First-principles data

At the PET-MAD-S 1.6 (machine-learned potential) level, FeB-type HfSi (100) (13.7 Å film) shows a surface energy γ of 2.75 J m-2.
At the revPBE level, CsGaTeS (Cc) shows a theoretical energy band gap of 2.29 eV.
At the PET-OMAD-S (machine-learned potential) level, a neutral missing C atom (next to 3 Cr and 3 Mo) in NbMoCr2Al2C2 (P3m1) (32-atom cell, from the pure elements) shows a formation enthalpy of 1.11 eV.
At the MACE-MPA-0 (machine-learned potential) level, Si3CGe2 (100) (I-4m2) (7.2 Å film) shows a surface energy γ of 0.86 J m-2.
At the DFT (PBE) level, Fe2Ni4LiZnAl4 (Pm) shows a density of states within about 0.4 eV of the Fermi energy of 0.632 states/eV per atom, a spin polarization near the Fermi level of -17.75 %, a maximum local spin moment of 1.332 Bohr magnetons and an alloy formation enthalpy from the Pm parent compounds FeNi2ZnAl2 and FeNi2LiAl2 of 2.609 meV atom⁻¹.
According to DFT (PBE), In2Ga3AlSb4As2 (Cm) (remark: doubtful: it includes the strain energy of another functional's geometry) has a formation energy of -0.14 eV per atom.
According to MACE-MPA-0 (machine-learned potential), Cs4Si2AsP3 (Cm) has a V/N of 33.6 Å³/atom.
According to HSE06@PBE, the (11-20) surface of NaBiS2 (R-3m) (6.0 Å film) has a CBM depth below vacuum of 3.82 eV.
At the revPBE level, ordered ZnS0.75Se0.25 (11-20) (P3m1) (7.7 Å film) shows a theoretical direct gap E_g,dir of 2.669 eV.
When GaN (F-43m) is measured, a = 4.49 Å (zincblende) and the density is 6.095 g/cm³ (zincblende). At the DFT (PBEsol) level, β-GaN shows a unit-cell parameter a of 4.499 Å, a density of 6.107 g/cm3, a mean nearest-neighbour distance of 1.948 Å and an average nearest-neighbor distance around Ga (CN = 4) of 1.948 Å.
According to DFT (PBEsol), the (10-10) surface plane of palladium nickel silicide PdNiSi (P-62m) (21.1 Å film) has a theoretical energy band gap of 0.00 eV.
Experiment gives MgSiO3 (enstatite, Pbca) a band gap of 8.8 eV (300 K, normal-incidence specular reflectance). According to HSE06@PBE, MgSiO3 (C2/m) has a theoretical energy band gap of 6.49 eV.
In experiments on Li2AgSn (Fm-3m), a = 6.565 Å (diffraction). At the DFT (LDA) level, intermetallic Li2AgSn (Fm-3m) shows a unit-cell parameter a of 6.312 Å.
At the DFT (PBEsol) level, a neutral missing Mo atom in MoReS2Te2 (Imm2) (24-atom cell, from the pure elements) shows a formation enthalpy of 2.92 eV.
In experiments on ScAlO3 (Pnma), the volume is 9.30 Å³/atom (283 K, diffraction). According to DFT (PBEsol), the scandium aluminum oxide ScAlO3 (R3c) has a V/N of 9.8 Å³/atom.
At the PW91 level, delta′-NbN (10-10) (P63/mmc) (10.3 Å film) (remark: doubtful: it includes the strain energy of another functional's geometry) shows a surface energy γ of 2.23 J m-2.
At the DFT (LDA) level, the (10-10) surface of Al2InGaO6 (P-3m1) (8.2 Å film) shows a surface energy γ of 1.33 J m-2.
According to DFT (r2SCAN), CaCu2O2 (I41/amd) has a hole effective mass m_h* harmonically averaged over directions of 0.620 mₑ.
According to DFT (LDA), a substitutional C impurity at the N site in titanium molybdenum nitride TiMoN2 (P-6m2) (under +0.8% of biaxial strain in the (0001) plane, 5.56% C) has a density of states within about 0.4 eV of the Fermi energy of 0.368 states/eV per atom.
At the PBE0@PBE level, an atomically thin sheet of ordered GeTe0.25Se0.75 shows a CBM depth below vacuum of 2.80 eV.
At the MACE-MPA-0 (machine-learned potential) level, the (100) surface of Ba3Al2Si2 (Immm) (4.3 Å film) shows a surface energy γ of 0.59 J m-2.
According to DFT (PBE), the hafnium tungsten aluminum carbide Hf3WAl2C2 (P3m1) has a formation energy of -0.63 eV per atom.
At the SevenNet-l3i5 (machine-learned potential) level, the cobalt nickel boride CoNiB2 (Amm2) shows an arithmetic mean of the Voigt and Reuss shear moduli of 91.77 GPa, a modulus of elasticity (Hill average) of 248.7 GPa, a ν_H of 0.355, a longitudinal sound velocity v_l (polycrystalline) of 7.484 km s⁻¹, a polycrystalline transverse sound velocity of 3.547 km s⁻¹ and a Debye characteristic temperature from elastic data of 595.9 K.
At the BLYP level, neutral interstitial Zr in ordered Hf0.75Zr0.25O2 (I-42m) (24-atom cell, from the pure elements) shows a formation enthalpy of 3.70 eV.
According to HSE06@PBE, an atomically thin sheet of HfSn2S5Se (Cm) (2 layers) has a theoretical energy band gap of 1.37 eV.
According to DFT (PBEsol), ZrMn2 Laves phase has a density of states within about 0.4 eV of the Fermi energy of 1.293 states/eV per atom, a spin polarization near the Fermi level of 11.92 % and a maximum local spin moment of 0.825 Bohr magnetons.
According to MACE-MPA-0 (machine-learned potential), a neutral missing Si atom (next to 4 Si) in ordered Ge0.25Si0.75 (R-3m) (32-atom cell, Ge-rich) has a formation enthalpy of 2.66 eV.
According to DFT (PBE), the (11-20) surface of MoSiC2 (R3m) (6.2 Å film) has an electron work function of 4.56 eV.
According to rSCAN, Cl substituting for S (next to 3 Ti) in TiSnS4 (P-3m1) (1 in 16) has a theoretical widest gap in the density of states around E_F of 0.678 eV and a theoretical occupied-unoccupied gap of 0.000 eV.
At the DFT (LDA) level, neutral Al on the In site (site 3 of 4) in indium gallium aluminum arsenide In4GaAlAs6 (P1) (24-atom cell) shows an average outward movement of the atoms coordinating the defect site of -0.114 Å and a largest host-atom relaxation distance of 0.126 Å.
At the DFT (PBE) level, ordered InP0.25As0.75 (Pmm2) (remark: doubtful) shows a Debye characteristic temperature from elastic data of 227.5 K.
At the DFT (LDA) level, neutral Bi on the Sb site (site 4 of 5) in BiSb5Te9 (P1) (30-atom cell, from the pure elements) (remark: doubtful: it includes the strain energy of another functional's geometry) shows a formation enthalpy of -0.28 eV.